Calculated properties

## rhombohedral RuCu3Al3 in R3m, no. 160
SCAN results
density of electronic states g(E) within roughly 0.2 eV on either side of the Fermi level: 0.473 states/eV per atom

## trigonal CsHgTlCl6 in P312, no. 149
HSE06 results
unit-cell parameter a: 6.911 Å
c: 7.765 Å
calculated density: 3.881 g/cm^3
average nearest-neighbor distance: 2.715 Å

## hexagonal Mg3S2Te in P6_3mc, no. 186
PBEsol results
effective mass of electrons: 0.24 mₑ

## C22F14 in C2/m, at 8 GPa
r2SCAN+rVV10 results
volume per atom: 9.6 Å^3/atom
experiment: C22F14 (C2/m) at ambient pressure: volume 12.50 Å³/atom (diffraction)

## orthorhombic Bi2S2Se in Pnnm, no. 58
PET-OMAD-S+D3(BJ) (machine-learned potential) results
bulk elastic modulus: 34 GPa

## cubic lithium hexafluoroantimonate(V) (LiSbF6) in Fm-3m, no. 225
r2SCAN results
effective mass of electrons: 1.03 mₑ

## orthorhombic carbon dioxide (CO2) in Pbcn, no. 60
LDA results
effective mass of electrons: 0.77 mₑ

## LiNbO3-type zinc metatitanate in R3c, no. 161, +2.4% uniaxial strain along [0001]
PET-OMAD-S (machine-learned potential) results
volume per atom: 10.3 Å^3/atom

## orthorhombic MgZn2HgSe4 in Ama2, no. 40
PET-OMAD-S (machine-learned potential) results
Hill shear modulus: 19.88 GPa
E_Hill: 53.15 GPa
highest Γ-point phonon frequency of the simulation cell: 298.4 cm⁻¹
relative energy vs. I-4 ordering: 4.222 meV atom⁻¹
polycrystalline Poisson's ratio ν (Hill average): 0.337
aggregate compressional wave velocity VP: 3.790 km s⁻¹

## Mn4HgO5 in I4/m
PBEsol results
formation energy: -1.04 eV per atom

## monoclinic ZnHg3TeSe3 in Cm, no. 8
PET-OMat-S+D3(BJ) (machine-learned potential) results
formation energy: -0.22 eV per atom

## Ga5PAs4 in Imm2
PBEsol results
volume per atom: 22.1 Å^3/atom

## C14H18Au2Cl4N2 in C2/m
HSE06+D3 results
computed band gap: 2.70 eV

## ZrP2O6H2 in P-3m1
rev-vdW-DF2 results
formation energy: -2.25 eV per atom

## TiNbO4 in I-4m2, on the lattice of HfNbO4
PBEsol+DMFT results
maximum dynamically screened moment of a d shell in the paramagnetic state: 0.875 μB
instantaneous d-shell moment (maximum over sites): 1.354 μB

## triclinic C6H14N4O4Te2 in P-1, no. 2
rVV10 results
formation energy: -0.36 eV per atom

## triclinic Ge4SeS3 in P1, no. 1
HSE06 results
remark: doubtful: it includes the strain energy of another functional's geometry
formation energy: -0.16 eV per atom

## Fe2Pt3Ni2 in I4mm
HISS results
computed band gap: 0.00 eV

## Na5AgAs2 in R-3m
PBEsol results
effective mass of electrons: 0.12 mₑ

## ZnGaF5 in Immm, -1.5% uniaxial strain along [100]
PET-MAD-S 1.6+D3(BJ) (machine-learned potential) results
volume per atom: 12.2 Å^3/atom

## cubic plutonium dodecaboride (PuB12) in Fm-3m, no. 225
PBEsol results
unit-cell parameter a: 7.417 Å
calculated density: 6.085 g/cm^3
average nearest-neighbor distance: 1.778 Å
shortest bond length from B to its first coordination sphere: 1.697 Å
longest center-to-vertex distance in the B coordination polyhedron: 1.774 Å
experiment: a = 7.484 Å (fcc), density 5.842 g/cm³ (fcc)

## monoclinic YGe2 in C2/m, no. 12
PBEsol results
density of electronic states g(E) within roughly 0.2 eV on either side of the Fermi level: 0.383 states/eV per atom
total energy with respect to the AlB2 structure type: -32.93 meV atom⁻¹

## monoclinic Ca2Ru2N3 in C2/m, no. 12
LDA results
density of electronic states g(E) within roughly 0.2 eV on either side of the Fermi level: 0.672 states/eV per atom

## Cs2KSnOF5 in I4mm, -2.4% uniaxial strain along [110]
HSE06 results
unit-cell parameter a: 6.509 Å
c: 9.428 Å
calculated density: 4.446 g/cm^3
average nearest-neighbor distance: 2.293 Å
shortest bond length from Sn to its first coordination sphere: 1.898 Å
longest center-to-vertex distance in the Sn coordination polyhedron: 2.052 Å